Simulation summary

- Cu3Au-type TaIr3 (111), slab thickness = 9.1 Å: PBE D(E) averaged from about 0.2 eV below to about 0.2 eV above E_F 0.824 states/eV per atom
- InGa3Al2N6 [P3m1], Ge at the N position (site 3 of 6), on 1 of 18 sublattice sites: PBE (remark: doubtful: the moment doesn't fit the electron count, so bands are partly filled on this k-mesh) cell spin magnetic moment 0.626 Bohr magnetons, largest local magnetic moment (spin contribution) 0.132 Bohr magnetons
- HfZrV2H8 [R-3m]: LAK (remark: doubtful) total magnetic moment per atom 0.30 Bohr magnetons per atom
- Pd2AsPBr2 [P21]: PBEsol (remark: doubtful: it includes the strain energy of another functional's geometry) PdPBr–PdAsBr mixing energy (P212121 endmembers as reference) 0.750 meV per atom
- SiGe5N8 [Pm], neutral N vacancy (site 1 of 8), 28-atom cell: PBE mean radial displacement of the defect's first coordination shell (positive outward) -0.074 Å, maximum host-atom displacement 0.328 Å
- Rh3Pb2S2 [R-3m], P at the S position, on 1 of 8 sublattice sites: r²SCAN a-axis lattice constant 5.738 Å, unit cell dimension c 14.00 Å, average distance from the impurity site to the 3 nearest atoms 2.277 Å, relative change in mean atomic volume -0.313 %
- Cu [Fm-3m], (311) surface, 4.3 Å film: r²SCAN (remark: doubtful: it includes the strain energy of another functional's geometry) surface formation energy 1.84 J m-2 [lab value: Cu (Fm-3m): mean surface energy = 1.65 J/m² (solid-vapour)]
- zinc-blende ZnSe: GLLB-SC theoretical smallest direct gap 2.102 eV [lab value: band gap = 2.69 eV (bulk, UV-Vis absorption)]
- Ga3AlP4 [P-4m2], As at the P position (next to 4 Ga), on 1 of 16 sublattice sites: PBEsol theoretical width of the largest electronic gap close to E_F 1.389 eV, theoretical HOMO-LUMO gap 1.389 eV
- In4SbP3 [P-43m], S at the P position, on 1 of 12 sublattice sites: PET-OMat-S (machine-learned potential) substitution energy E_sub -0.51 eV
- Si5C3Ge2 [Cm], B at the C position (site 2 of 3), with 16.7% boron: GFN1-xTB (tight binding) D(E) averaged from about 0.4 eV below to about 0.4 eV above E_F 0.109 states/eV per atom
- ZnSnAs2 (zinc tin arsenide) [P3m1], (11-20) surface plane, slab thickness = 6.3 Å: PBE electron affinity (EA) 4.99 eV
- BaH2 [Pnma]: PET-OMat-S (machine-learned potential) V/N 18.8 A^3/atom [lab value: volume = 18.54 Å³/atom (diffraction)]
- Ta2V [I4/mmm], neutral V vacancy, 27-atom cell, Ta-rich: PBEsol energy of formation 2.44 eV
- AlIn2P2As [Cm]: LAK (remark: doubtful: it includes the strain energy of another functional's geometry) ΔH_f -0.50 eV/atom
- ScSnGeSbSe2S3 [P3m1]: LDA (remark: doubtful: it includes the strain energy of another functional's geometry) ScSnGeSbSe5–ScSnGeSbS5 mixing energy (P3m1 endmembers as reference) -9.999 meV per atom